B-Nb2O5 (C2/c) by r²SCAN → lattice constant a 12.79 Å, lattice constant b 4.893 Å, lattice constant c 5.578 Å, β of the conventional cell 104.6 ° [experiment: a = 12.73 Å (crystal structure determination, on the paper's own axes)]
ZnAs2 (I4122), neutral As interstitial, 24-atom cell, As-rich by SevenNet-0 (machine-learned potential) → formation energy 0.6 eV
Bi2Hf4AsP (P-3m1) by optB86b-vdW → density of states within about 0.4 eV of the Fermi level 0.301 states/eV per atom
In3PSb2 (P-3m1), Si_P, 1 in 4 by HSE06 → density of states within about 0.4 eV of the Fermi level 0.417 states/eV per atom